Simulation summary

At the r²SCAN level, Al₂Ba₆Mg₂₁ (No. 139) shows a bulk modulus B of 28 GPa. At the r²SCAN+rVV10 level, InLiS₃Se₇Zn₈ (No. 10) shows a ρ_calc of 4.84 g/cm3, an energy relative to competing phases of 41 meV per atom and an E_coh of 3.16 eV/atom. At the derived from HSE06, and from the study of doping limits (r²SCAN, against HSE06's band edges) level, AgAlS₆Te₂Zn₆ (No. 31) shows an energy span from the hole-doping limit to the electron-doping limit of 0.93 eV. According to r²SCAN, the H interstitial in GeMnZr (No. 189) has a binding energy (BE) of one additional H atom of 0.02 eV, an effective volume of one added hydrogen atom of 0.0 Å^3, a M_tot(host cell + one H atom) − M_tot(host cell) of -0.17 μB and a decrease in total magnetic moment on adding one H atom of 0.17 μB. According to HSE06, β-InSe (P63/mmc) has a calculated minimum direct band gap of 0.87 eV and a calculated energy gap including spin-orbit interaction of 0.84 eV. In experiments on InSe (P63/mmc), the band gap is 1.34 eV (12 K, photoluminescence) and the band gap is 1.28 eV. At the HSE06 level, HfO₆Zr₂ (No. 14) shows an atomic volume of 12 Å³ per atom. At the r²SCAN level, O₂PbZr₄ (No. 194) shows a shear elastic modulus of 74 GPa and a Young's modulus E of 189 GPa. At the r²SCAN+rVV10 level, Ba₃CsCu₃P₃ (No. 160) shows a ρ_calc of 4.88 g/cm3, an E_coh of 3.76 eV/atom and a D(E_F) of 0.312 per eV per atom.